Computed values

L10 FePd [P4/mmm] by OFR2 -> magnetic moment 1.66 Bohr magnetons per atom [measured: FePd (alloy, Fm-3m): saturation moment per atom = 1.685 μB (magnetic induction)]
Pt$_{2}$RhMn$_{2}$Li [P4/mmm] by r²SCAN -> magnetic moment 0.00 Bohr magnetons per atom
ZnSi3P2 [I-4] by LAK -> magnetic moment 0.00 Bohr magnetons per atom
PtNi$_{2}$Fe$_{4}$ [I4/mmm] by r²SCAN (remark: the magnetic order is undecided) -> magnetic moment 1.97 Bohr magnetons per atom